| Crystal | Space group | Method | Result | measured |
|---|---|---|---|---|
| AuCl | P4_2/ncm | r2SCAN+rVV10 | mean Bader charge (Au) 0.33 e; mean Bader charge (Cl) -0.33 e | - |
| Sn3InZn4Ba2 | P-4m2 | r2SCAN | resistivity times mean free path along worst axis 90.2 ×10⁻¹⁶ Ω m² | - |
| Ir2Sc2O7 | Fd-3m | r2SCAN | bulk over shear modulus 2.31; longitudinal sound speed 6.65 km/s; transverse sound speed 3.48 km/s; mean sound speed 3.90 km/s; Debye temperature 524 K; minimum lattice thermal conductivity 1.5 W/(m K) | - |
| BiCa3Br3 | Pm-3m | r2SCAN+rVV10 | electron density of states mass 1.3 m_e; effective density of conduction states at 300 K 3.6e+19 per cm³; distance to the next conduction band 0.00 eV; hole mass 0.47 m_e; hole density of states mass 0.91 m_e; effective density of valence states at 300 K 2.2e+19 per cm³ | - |
| C10H6CuN4NiS4 | P4_2/mmc | r2SCAN+rVV10 | volume 14.2 Å³ per atom | volume 14.45 Å³/atom (298 K, diffraction) |
| Mg6Ac2Si3 | P-62m | r2SCAN | states at the Fermi level per eV per atom of its element (Ac 6d) 0.22; states at the Fermi level per eV per atom of its element (Ac 5f) 0.026; states at the Fermi level per eV per atom of its element (Si 3p) 0.060 | - |
| Rb5Cs2O2Br3 | I4/mmm | r2SCAN+rVV10 | electron mass (in the ab plane) 0.38 m_e; electron mass (along c) 0.42 m_e | - |
| Ti5La4Te3O24 | P1 | r2SCAN | electron effective mass 5.90 electron masses | - |
| FeSr2O3Cl | P4/nmm | r2SCAN+U | bulk modulus 75 GPa | - |
| Ca2NiPtZn | Imm2 | r2SCAN | elastic constant (C44) 26.2 GPa; elastic constant (C55) 46.4 GPa; elastic constant (C66) 30.1 GPa | - |
| RhCs2Br5 | I4mm | r2SCAN+rVV10 | energy above hull 105 meV/atom; cohesive energy 3.10 eV/atom; density 4.36 g/cm³ | - |
| NiCaSr | P2_1/m | r2SCAN+rVV10 | mean Bader basin volume (Sr) 33.2 Å³; mean Bader basin volume (Ca) 28.4 Å³; mean Bader basin volume (Ni) 34.3 Å³ | - |
| Pd2MgLa | Pmmn | r2SCAN | mean Bader charge (La) 1.51 e; mean Bader charge (Mg) 1.46 e; mean Bader charge (Pd) -1.49 e | - |
| PtTeS | C2/m | r2SCAN+rVV10 | states at the Fermi level 0.19 per eV per atom | - |
| TaNi6Al | P4/mmm | r2SCAN | colour CIELAB (L*) 83; colour CIELAB (a*) 4; colour CIELAB (b*) 4; colour CIELAB (C*) 6 | - |
| KCu2(SO4)2(OH)2 | C2/m | r2SCAN | shear modulus 22.3 GPa; Young's modulus 56.1 GPa; Poisson ratio 0.26; density 3.36 g/cm³; hydrostatic bulk modulus 36.4 GPa; universal anisotropy index 0.72 | - |